Computed values

* PdCl₂ in R-3m, No. 166: vdW-DF-cx cell volume per atom 20.1 Å³ per atom; vs experiment: PdCl2 (Pnnm): volume 23.33 Å³/atom (diffraction)
* In2GaAlSb2As2 in P1, 2 + 2 superlattice: PBE cell volume per atom 29.7 Å³ per atom
* Pt2GeSi in Pmc21: TPSS cell volume per atom 15.8 Å³ per atom
* CdSiN₂ in P3m1, No. 156: PET-MAD-S 1.6 (machine-learned potential) cell volume per atom 12.1 Å³ per atom
* Mg₂LiAu in R-3m, No. 166, m/n superlattice, m = 2, n = 2: PBEsol cell volume per atom 18.1 Å³ per atom
* ordered In₀.₅Al₀.₂₅Ga₀.₂₅N in Pm, No. 6, m/n superlattice, m = 1, n = 1: PET-OMat-S (machine-learned potential) cell volume per atom 13.4 Å³ per atom
* cubic SrSnO₃ in Pm-3m, No. 221: CHGNet 0.3.0 (machine-learned potential) cell volume per atom 13.9 Å³ per atom; vs experiment: SrSnO3 (Pnma): volume 13.07 Å³/atom (diffraction)
* PdIr in P-3m1, No. 164, m/n superlattice, m = 2, n = 2: PBE cell volume per atom 14.9 Å³ per atom